According to PET-OMat-S (machine-learned potential), C54 TiSi2 (Fddd) has an atomic volume of 14.1 Å³ per atom. Experimentally, TiSi2 (Fddd) has a volume of 14.14 Å³/atom (diffraction).
At the r²SCAN level, cubic BaB₆ (Pm3̄m) shows a ρ_calc of 4.320 g/cm3, an average distance from each atom to its closest neighbor of 1.954 angstrom, a unit-cell parameter a of 4.268 angstrom and an average distance from the Ba site to its 24 nearest neighbors of 3.143 angstrom. Measurements on it find a density of 4.39 g/cm³ and a = 4.268 Å (cubic hexaboride).
According to r²SCAN, rhombohedral RbCl (R3m) has an atomic volume of 36.1 Å³ per atom. Experiment gives RbCl (Fm-3m) a volume of 35.60 Å³/atom (diffraction).
According to PET-OMat-S (machine-learned potential), cubic CsTaCl₆ (F4̄3m) has a polycrystalline longitudinal elastic wave velocity vl of 1.444 km/s, a transverse acoustic velocity vT in polycrystalline form of 0.649 km/s and an elastic Debye temperature θD of 64.87 K.
According to r²SCANh, monoclinic In₃GaTeS₃ (Pm) has a calculated band-gap energy of 1.85 eV.
According to LDA, MnNi5 (Cmmm) (remark: doubtful: it includes the strain energy of another functional's geometry) has a ΔEf of 0.00 eV atom⁻¹.
According to PET-OMAD-S (machine-learned potential), AuPbAs (P213) (remark: without LO-TO splitting) has a highest-frequency Γ mode without LO–TO splitting of 181 1/cm.
At the GGA-PBEsol level, orthorhombic V₄CuNi₃ (Fmm2) (-0.75% biaxial strain in the (001) plane) shows an atomic volume of 11.5 Å³ per atom.
At the HSE06+D3 level, monoclinic W₂Mo₂S₂Te₅Se (Cm) (+3% biaxial strain in the (001) plane) shows a unit-cell parameter a of 11.98 angstrom, a length of lattice vector b of 6.935 angstrom, a lattice parameter c of 8.095 angstrom, a ρ_calc of 7.749 g/cm3, an average distance from each atom to its closest neighbor of 2.551 angstrom and a minimum distance from W to its nearest neighbors of 2.423 angstrom.
At the r²SCAN+D3(BJ) level, Cu3BiO4 (P63/mmc) (remark: doubtful) shows a spin polarization near EF of -72.69 %.
At the PBEsol+DMFT level, CaSb2RuO6 (R3) (-3% uniaxial strain along [0001]) shows a largest screened d-shell local moment in the paramagnetic phase of 1.703 μ_B and a max. instantaneous d moment of 2.037 μ_B.
At the SevenNet-0 (machine-learned potential) level, monoclinic Y₄Hf₃Zr₃O₁₈ (Cm) (at 5 GPa) shows an atomic volume of 14.1 Å³ per atom.
At the GGA-PBEsol level, trigonal AuPd₂CuSn₂ (P3m1) shows an atomic volume of 16.7 Å³ per atom.
At the GGA-PBEsol level, triclinic Hf₁₂Te₃S (P1) (+1.2% biaxial strain in the (001) plane) shows a near-Fermi-level density of states (DOS, window half-width ≈ 0.4 eV) of 0.694 states/eV per atom, an E_strain of 4.236 meV atom⁻¹ and a mean in-plane stress σ∥ (positive = tensile) of 2.709 GPa.
According to GGA-PBEsol, BaFeO2H (P4/mmm) has a c13 of 79.60 GPa, a c33 of 184.6 GPa, a c44 of 88.54 GPa, a largest local spin magnetic moment μ_spin of 2.509 μ_B, a Poisson's ratio (Hill) of 0.225 and a polycrystalline longitudinal elastic wave velocity vl of 6.014 km/s.
At the GGA-PBEsol level, Au4SrAs2 (R-3m) shows a near-Fermi-level density of states (DOS, window half-width ≈ 0.2 eV) of 0.230 states/eV per atom.